DFT results

1. rhombohedral Fe4CSi3 [R3]: MACE-MPA-0 (machine-learned potential) volume 9.9 Å³ per atom
2. B2 AuLu [Pm-3m]: SevenNet-l3i5 (machine-learned potential) volume 22.1 Å³ per atom [measured: volume 21.35 Å³/atom (diffraction)]
3. trigonal Hf2ZrSe4Te2 [P3m1], -1% biaxial strain parallel to (0001): r²SCAN+D3(BJ) volume 26.5 Å³ per atom
4. trigonal Ga2ScBN4 [P3m1]: r²SCAN+rVV10 volume 9.9 Å³ per atom
5. rhombohedral Cd5S3Se2 [R3m]: DFT-r2SCAN volume 26.8 Å³ per atom
6. BaSrCuO3 [Imm2], -2% biaxial strain in the (001) plane: DFT-PBE volume 16.0 Å³ per atom
7. L12 Pt3Zn: AM05 volume 14.4 Å³ per atom [measured: volume 14.75 Å³/atom (diffraction)]
8. orthorhombic TaNb2C3 [Immm], -0.75% uniaxial strain parallel to [001]: DFT-r2SCAN volume 11.2 Å³ per atom